LaB2C2 (P4/mbm) by PBE -> volume 11.6 Å³/atom; vs expt.: volume = 11.55 Å³/atom (diffraction)
BiSbO4 (No. 65) by MACE-MPA-0+D3(BJ) (machine-learned potential) -> volume 14.5 Å³/atom; vs expt.: BiSbO4 (C2/c): volume = 12.86 Å³/atom (293 K, diffraction)
ordered Si0.5Ge0.5 (No. 12) by PET-OMat-S (machine-learned potential) -> volume 22.0 Å³/atom
ordered Ga0.8Al0.2P (No. 160) by MACE-MPA-0 (machine-learned potential) -> volume 20.9 Å³/atom
FeB-type MnB (No. 62) by MACE-MPA-0 (machine-learned potential) -> volume 8.0 Å³/atom; vs expt.: volume = 8.58 Å³/atom (diffraction)
ordered InP0.5Sb0.5 (No. 160) by PET-OMat-S (machine-learned potential) -> volume 31.4 Å³/atom
ordered W0.5Mo0.5Se2 (No. 59) by PBE+D3(BJ) -> volume 19.8 Å³/atom
W3Ag (No. 225) by EAM (force field) -> volume 16.6 Å³/atom